Calculated properties

Crystal	Space group	Method	Remark	Result	expt.
tetragonal CrNa3O4	I-42m, no. 121	r2SCAN+U	-	maximum local magnetic moment 0.79 Bohr magnetons; μ0M 0.00 T; energy advantage of parallel spin alignment over the best alternative arrangement -2 meV per magnetic atom	-
triclinic MnBa4O5	P-1, no. 2	r2SCAN+U	-	maximum local magnetic moment 3.83 Bohr magnetons; μ0M 0.00 T; energy advantage of parallel spin alignment over the best alternative arrangement -96 meV per magnetic atom	-
tetragonal MoKF4	P4/mbm, no. 127	PBE	-	maximum local magnetic moment 1.62 Bohr magnetons; μ0M 0.00 T; energy advantage of parallel spin alignment over the best alternative arrangement -48 meV per magnetic atom	-
CrCl3	R-3c	r2SCAN+rVV10	-	maximum local magnetic moment 2.72 Bohr magnetons; μ0M 0.43 T; energy advantage of parallel spin alignment over the best alternative arrangement 5 meV per magnetic atom	CrCl3 (hexagonal): ordered moment = 2.7 μB (for Cr, neutron diffraction); CrCl3 (phase not stated): saturation magnetisation = 0.388 T (1.5 K)
tetragonal CrSrP	P4/nmm, no. 129	r2SCAN+rVV10	-	maximum local magnetic moment 2.94 Bohr magnetons; μ0M 0.00 T; abs((N_↑ − N_↓)/(N_↑ + N_↓)) at EF 0.0 %; energy advantage of parallel spin alignment over the best alternative arrangement -292 meV per magnetic atom	-
Ni9O10	C2/m	r2SCAN+U	-	maximum local magnetic moment 1.66 Bohr magnetons; energy advantage of parallel spin alignment over the best alternative arrangement -64 meV per magnetic atom	-
hcp Ni	-	PBE	-	maximum local magnetic moment 0.67 Bohr magnetons; μ0M 0.68 T; abs((N_↑ − N_↓)/(N_↑ + N_↓)) at EF 85 %; energy advantage of parallel spin alignment over the best alternative arrangement 37.6 meV per magnetic atom	Ni (Fm-3m): ordered moment = 0.6 μB (for Ni, reduced to saturation at 0 K), saturation magnetisation = 0.64 T (extrapolated to 0 K)
orthorhombic GdBa2CsSe4	Cmcm, no. 63	r2SCAN+rVV10	-	maximum local magnetic moment 7.00 Bohr magnetons; μ0M 0.00 T; energy advantage of parallel spin alignment over the best alternative arrangement -1 meV per magnetic atom	-
tetragonal CuUPO	P4/nmm, no. 129	r2SCAN	-	maximum local magnetic moment 1.73 Bohr magnetons; μ0M 0.00 T; abs((N_↑ − N_↓)/(N_↑ + N_↓)) at EF 0.0 %; energy advantage of parallel spin alignment over the best alternative arrangement -186.8 meV per magnetic atom	ordered moment = 2.42 μB (for U, 2 K, neutron powder diffraction)
orthorhombic RuOF3	Cmc21, no. 36	r2SCAN+rVV10	-	maximum local magnetic moment 1.19 Bohr magnetons; μ0M 0.00 T; energy advantage of parallel spin alignment over the best alternative arrangement -239 meV per magnetic atom	-
rhombohedral Cr12BeGeO21	R3, no. 146	HSE06	-	maximum local magnetic moment 2.42 Bohr magnetons; μ0M 0.00 T; energy advantage of parallel spin alignment over the best alternative arrangement -36 meV per magnetic atom	-
trigonal Mn4NBr5	P31m, no. 157	r2SCAN+U+rVV10	-	maximum local magnetic moment 3.94 Bohr magnetons; μ0M 0.00 T; energy advantage of parallel spin alignment over the best alternative arrangement -112 meV per magnetic atom	-
TlFe3Te3	P63/m	r2SCAN	-	maximum local magnetic moment 2.41 Bohr magnetons; μ0M 0.43 T	-
monoclinic RuTiFeO6	P21, no. 4	r2SCAN+U	-	maximum local magnetic moment 3.93 Bohr magnetons; μ0M 0.00 T	-
orthorhombic CoMn2Ge2	Pmma, no. 51	r2SCAN	-	maximum local magnetic moment 3.57 Bohr magnetons; μ0M 1.25 T; abs((N_↑ − N_↓)/(N_↑ + N_↓)) at EF 13 %; energy advantage of parallel spin alignment over the best alternative arrangement 40.3 meV per magnetic atom	-
triclinic MoNiO3	P-1, no. 2	r2SCAN+U	the magnetic order is undecided	maximum local magnetic moment 1.66 Bohr magnetons; μ0M 0.00 T	-
V3Fe	Pm-3n	r2SCAN	-	maximum local magnetic moment 1.59 Bohr magnetons; μ0M 0.00 T; abs((N_↑ − N_↓)/(N_↑ + N_↓)) at EF 0.0 %; energy advantage of parallel spin alignment over the best alternative arrangement -24 meV per magnetic atom	-
hexagonal MnMgCs2F6	P63mc, no. 186	r2SCAN+U	the magnetic order is undecided	maximum local magnetic moment 4.28 Bohr magnetons; μ0M 0.00 T; energy advantage of parallel spin alignment over the best alternative arrangement 0.0 meV per magnetic atom	-
orthorhombic Gd3O3N	Cmcm, no. 63	r2SCAN	-	maximum local magnetic moment 6.86 Bohr magnetons; μ0M 0.79 T; energy advantage of parallel spin alignment over the best alternative arrangement -4 meV per magnetic atom	-
U2ReIr	Pmm2	r2SCAN	-	maximum local magnetic moment 0.94 Bohr magnetons; μ0M 0.01 T; abs((N_↑ − N_↓)/(N_↑ + N_↓)) at EF 4 %	-
monoclinic MoVCr2O8	C2, no. 5	r2SCAN+U	-	maximum local magnetic moment 2.37 Bohr magnetons; μ0M 0.66 T	-
cubic FeCs2Cl6	Fm-3m, no. 225	r2SCAN+U+rVV10	-	maximum local magnetic moment 3.79 Bohr magnetons; μ0M 0.18 T; abs((N_↑ − N_↓)/(N_↑ + N_↓)) at EF 100 %; energy advantage of parallel spin alignment over the best alternative arrangement 37 meV per magnetic atom	-
monoclinic Zn3Co5La11	Cm, no. 8	r2SCAN	-	maximum local magnetic moment 1.02 Bohr magnetons; μ0M 0.02 T; abs((N_↑ − N_↓)/(N_↑ + N_↓)) at EF 3 %	-
Sr4Ni11O25	P-1	r2SCAN+rVV10	-	maximum local magnetic moment 1.42 Bohr magnetons; energy advantage of parallel spin alignment over the best alternative arrangement -1 meV per magnetic atom	-